WMo$_7$N$_8$ [P3m1], -4.5% biaxial strain in the (0001) plane by GGA-PBE -> calculated band gap 0.00 eV
LiNb$_2$O$_5$ [Cmmm] by r2SCAN meta-GGA -> formation energy -2.64 eV/atom
SrAuBi [P63/mmc], -1% biaxial strain in the (10-10) plane by GGA-PBE -> lattice constant c 8.809 Å, density 8.985 g/cm³, mean distance to the nearest neighbour 3.068 Å, shortest distance from Bi to its first shell of neighbours 2.821 Å, longest distance from Bi to its first shell of neighbours 2.829 Å, strain normal to the (10-10) plane 0.695 % [experimental value: unstrained SrAuBi (P63/mmc): a = 4.795, c = 8.677 Å (diffraction)]
LiCuAsCl [Pmmn] by PBE+D3 (remark: doubtful: it includes the strain energy of another functional's geometry) -> formation energy -0.73 eV/atom
h-ScN [P63/mmc], started as wurtzite by LAK -> energy relative to the rocksalt structure 93.18 meV/atom
TiSSe [P-6m2] by optB88-vdW (remark: doubtful) -> density of states within about 0.2 eV of the Fermi level 0.310 states/eV per atom
W$_3$MoSi$_8$ [P2/m] by vdW-DF-cx -> density of states within about 0.4 eV of the Fermi level 0.117 states/eV per atom
Ba$_6$SiGeO$_{10}$ [I-42m], +1% biaxial strain in the (110) plane by GLLB-SC (remark: doubtful) -> hole mass (harmonic mean over directions) 1.301 m_e
Th$_2$BiN$_2$ [I4/mmm], at 2 GPa by GGA-PBEsol -> density of states within about 0.2 eV of the Fermi level 0.177 states/eV per atom
VNbSe$_4$ [Cmmm] by DFT-LDA -> magnetic moment 0.00 μB/atom
pyrochlore Cd$_2$Ta$_2$O$_7$ by GGA-PBE -> electron effective mass 0.32 m_e
CaMg2Bi2 [P-3m1] by LDA (VWN) -> electron effective mass 0.03 m_e
Ti$_4$Ni$_7$Ge$_6$ [Im-3m] by GGA-PBEsol (remark: doubtful) -> density of states within about 0.4 eV of the Fermi level 0.888 states/eV per atom
YIn$_2$Cu$_3$O$_6$ [C2/m] by HSE06 hybrid DFT -> calculated smallest direct gap 2.408 eV
Ca3SnSe4 [Pmmm] by MACE-MPA-0 (machine-learned potential) -> shear modulus (Hill average) 27.83 GPa, Young's modulus (Hill average) 69.56 GPa, Poisson's ratio (Hill average) 0.250, longitudinal speed of sound in a polycrystal 4.435 km/s, transverse speed of sound in a polycrystal 2.562 km/s, elastic Debye temperature 281.7 K
PbCdSSe [P6$_3$mc], -1.5% uniaxial strain along [0001] by GLLB-SC -> calculated band gap 2.17 eV
B2 PdLi by GGA-PBEsol -> volume 12.9 Å³/atom [experimental value: volume 13.31 Å³/atom (diffraction)]
In2Al4N3Sb3 [P3m1], at 4 GPa by r2SCAN+rVV10 -> density of states within about 0.4 eV of the Fermi level 0.248 states/eV per atom
CuTlO2 [R-3m] by r2SCAN meta-GGA -> volume 15.3 Å³/atom
Pt$_4$GeSi$_3$ [Cmc2$_1$], +0.5% biaxial strain in the (001) plane by r2SCAN meta-GGA -> volume 15.5 Å³/atom
tetragonal PbTiO$_3$ [P4mm] by GW (G₀W₀@LDA) -> calculated band gap 3.20 eV
MoWO6 [P4mm], +3% uniaxial strain along [100] by GGA-PBE -> energy relative to the unstrained cell 8.215 meV/atom, uniaxial stress, positive in tension 6.181 GPa
P, ultrathin sheet, +0.8% uniaxial strain along a shortest lattice vector by GGA-PBEsol (remark: without LO-TO splitting) -> highest zone-center phonon 460 cm-1
BiSmCuO4 [I4mm] by MACE-MPA-0 (machine-learned potential) -> bulk modulus 99 GPa